First-principles data

ZnNiGaO₄ [C2/c] / r2SCAN+U / linear pressure coefficient of E_g 0.2 meV/GPa / calculated volumetric deformation potential of the energy gap -0.04 eV / calculated volume deformation potential of the minimum direct band gap -0.42 eV / log-log slope of magnetic moment versus volume 1.03 / B 191 GPa
WMoTeS3 [P3m1] / r2SCAN+rVV10 / ΔE_f -0.72 eV per atom
Hf5O2N5 [Cm] / r2SCAN meta-GGA / Fermi-level density of states g(E_F) in the presence of SOC 0.08 per eV per atom / atomisation energy per atom including spin-orbit effects 7.28 eV per atom
SrMnSi [P4/nmm] / r2SCAN meta-GGA / bulk modulus 47 GPa
InGeBr₃ [Cmcm] / r2SCAN+rVV10 shifted to the HSE06 gap / calculated energy difference ΔE (absorption onset minus band gap) 0.22 eV / optical absorption edge at 10 μm⁻¹ (direct transitions only) 2.91 eV / absorption coefficient at 589 nm from direct transitions 0.00 per μm / ideal solar cell efficiency for a 0.5 μm thick absorber with direct absorption only 9.9 %
C₁₂H₈Br₂CuN₂O₅ [P1̄] / r2SCAN+rVV10 shifted to the HSE06 gap / refractive index n at 40° from [100] (λ = 589 nm) 1.63 / RI at 589 nm (vibration direction 32° from b) 1.78 / refractive index (589 nm, 23° from c) 1.96
V₆CrSi [Amm2] / r2SCAN meta-GGA / plasma frequency 3.72 eV / √⟨v_F²⟩ 2.73 ×10⁵ m/s / resistivity–mean free path product (ρλ) 10.6 ×10⁻¹⁶ Ω m² / ω_p,min 2.81 eV / max. plasma freq. 4.43 eV / electrical resistivity times electron mean free path (ρ·λ) for transport along the best axis 7.69 ×10⁻¹⁶ Ω m²
LaRhAl₄Ge₂ [P4/mmm] / r2SCAN meta-GGA (remark: metallic, and in good metals electrons carry most of the heat) / bulk modulus divided by modulus of rigidity 1.94 / longitudinal sound velocity 5.54 km s⁻¹ / shear wave velocity 3.06 km s⁻¹ / Debye sound velocity v_D 3.41 km s⁻¹ / Debye temperature (Θ_D) 383 K / minimum lattice thermal conductivity 0.92 W m-1 K-1
Li₆CoBr₆Cl₂ [R3̄m] / r2SCAN+U shifted to the HSE06 gap / optical absorption edge at 10 μm⁻¹ (direct transitions only) 4.98 eV / absorption coefficient at 589 nm from direct transitions 0.00 per μm / ideal solar cell efficiency for a 0.5 μm thick absorber with direct absorption only 0.0 %
MnPd₂Te₂ [Ibam] / r2SCAN meta-GGA / n(Mn 3d) per atom summed over filled states 5.5 / occupied Mn 3d band center relative to the Fermi level -3.28 eV / n(Pd 4d) per atom summed over filled states 9.3 / occupied Pd 4d band center relative to the Fermi level -2.83 eV / n(Te 5s) per atom summed over filled states 1.8 / occupied Te 5s band center relative to the Fermi level -11.94 eV
KPd₂Sb₂ [C2/m] / r2SCAN+rVV10 / ΔE_f -0.51 eV per atom
TlMnScF₆ [P312] / r2SCAN+U shifted to the HSE06 gap / refractive index in the long-wavelength limit 1.54 / electronic dielectric constant 2.37 / optical constant n at 589 nm 1.56 / zero-frequency electronic birefringence Δn(0) 0.010 / refractive-index anisotropy at 589 nm 0.010 / Abbe value 48
Hf10Ge7 [P-31m] / r2SCAN meta-GGA / lightness in the CIE L*a*b* color space 73 / CIE 1976 a* coordinate 2 / CIE 1976 b* coordinate 0.00 / C*_ab 2
Li₂PaMoO₆ [P1̄] / r2SCAN meta-GGA / n(O 2p) per atom summed over filled states 4.8 / mean energy of the filled oxygen 2p states measured from the valence band edge -4.42 eV
Na3Sc3ZrS8 [R-3m] / r2SCAN meta-GGA / conduction-band effective mass 0.92 m₀
Y₂Ru₃Ga₄ [Fmmm] / r2SCAN meta-GGA / n(Y 4d) per atom summed over filled states 2.1 / occupied Y 4d band center relative to the Fermi level -2.48 eV / n(Ru 4d) per atom summed over filled states 7.3 / occupied Ru 4d band center relative to the Fermi level -2.61 eV / n(Ga 4s) per atom summed over filled states 1.1 / occupied Ga 4s band center relative to the Fermi level -6.48 eV
K2HfBr5Cl [I4mm] / r2SCAN+rVV10 / density of states effective mass for electrons 2.9 m₀ / effective density of states at the conduction band edge at 300 K 1.2e+20 cm^-3 / energy difference between the first and second conduction bands 0.02 eV / hole effective mass m_h* 1.4 m₀ / m*_DOS,h 4.3 m₀ / effective density of states for holes at T = 300 K 2.3e+20 cm^-3
Ni6Cu2Ga [P42/mnm] / r2SCAN meta-GGA / density of electronic states at ε_F 0.86 per eV per atom
KMnTeO₆ [P312] / r2SCAN meta-GGA / size of the spin moment per manganese atom with spin-orbit interaction included 1.93 μ_B / net spin magnetisation including spin-orbit coupling 2.00 μB per formula unit
KPa(PO4)2 [P-3] / r2SCAN + SOC / spin-splitting energy ΔE (VB) 0.00 meV / coefficient α of the SOC-induced valence-band spin splitting 0.00 eV Å / conduction-band spin splitting Δ_c 0.00 meV / coefficient α of the linear-in-k spin splitting in the conduction band 0.00 eV Å
C₂₄H₂₆Cl₁₄N₄Si [C2/m] / r2SCAN+rVV10 shifted to the HSE06 gap / optical absorption edge at 1 μm⁻¹ (direct transitions only) 4.02 eV / calculated energy difference ΔE (absorption onset minus band gap) 0.15 eV / optical absorption edge at 10 μm⁻¹ (direct transitions only) 5.27 eV / absorption coefficient at 589 nm from direct transitions 0.00 per μm / ideal solar cell efficiency for a 0.5 μm thick absorber with direct absorption only 0.0 %
La₂Ni₄SnGe₃ [P4̄m2] / r2SCAN meta-GGA / elastic tensor component C11 192 GPa / elastic tensor component C12 59.8 GPa / elastic tensor component C13 94.0 GPa / elastic tensor component C33 166 GPa / elastic tensor component C66 41.3 GPa
TiPd5Ge [P4/mmm] / r2SCAN meta-GGA / unscreened intraband plasma energy 2.66 eV / lowest principal unscreened plasma frequency 2.54 eV / total solar absorptance of an opaque surface 39 % / visible light transmission (VLT) through a 10 nm film 11 % / width of the hyperbolic region 0.00 eV / average imaginary part of the interband relative permittivity (800–2500 nm) 31
Ba₃Pd₂Pt₇ [R3̄m] / r2SCAN meta-GGA / V/N 20.2 Å³/atom
Ba₃CaGa₃ [P6₃/mmc] / r2SCAN meta-GGA / real relative permittivity (n² − k²) at 633 nm 3.4 / imaginary part of the relative permittivity at 633 nm 18
Rb₂TlNpBr₆ [P2₁/c] / r2SCAN+rVV10 shifted to the HSE06 gap / refractive index in the long-wavelength limit 1.76 / electronic dielectric constant 3.11 / optical constant n at 589 nm 1.80 / zero-frequency electronic birefringence Δn(0) 0.032 / refractive-index anisotropy at 589 nm 0.037 / Abbe value 31
Cs2FeVS4 [Fddd] / r2SCAN+rVV10 / density of states effective mass for electrons 6.3 m₀ / effective density of states at the conduction band edge at 300 K 3.9e+20 cm^-3 / splitting between the lowest CB and the next like-spin CB 0.00 eV / hole effective mass m_h* 25 m₀ / m*_DOS,h 19 m₀ / effective density of states for holes at T = 300 K 2e+21 cm^-3
Eu3US6 [R-3] / r2SCAN+rVV10 / V/N 27.5 Å³/atom
KOs(PO₄)₂ [R3̄] / HSE06 hybrid DFT / calculated E_gap 2.34 eV
Sr₂LaTaO₆ [C2/m] / r2SCAN meta-GGA / absolute value of eQV_zz/h at the lanthanum nucleus 55.0 MHz / highest NQR transition frequency for La 11.8 MHz / tantalum electric field gradient (V_zz) -4.44 ×10²¹ V/m² / electric field gradient asymmetry η at the tantalum nucleus 0.10 / absolute value of eQV_zz/h at the tantalum nucleus 340 MHz / highest NQR transition frequency for Ta 72.8 MHz
Ba₄PtAg [C2/c] / r2SCAN+rVV10 / plasma frequency 2.29 eV / √⟨v_F²⟩ 3.43 ×10⁵ m/s / resistivity–mean free path product (ρλ) 34.1 ×10⁻¹⁶ Ω m² / ω_p,min 2.11 eV / max. plasma freq. 2.42 eV / electrical resistivity times electron mean free path (ρ·λ) for transport along the best axis 31.1 ×10⁻¹⁶ Ω m²
HoPt₃ [Pm3̄m] / r2SCAN meta-GGA / V/N 16.9 Å³/atom; vs experiment: volume = 16.78 Å³/atom (diffraction)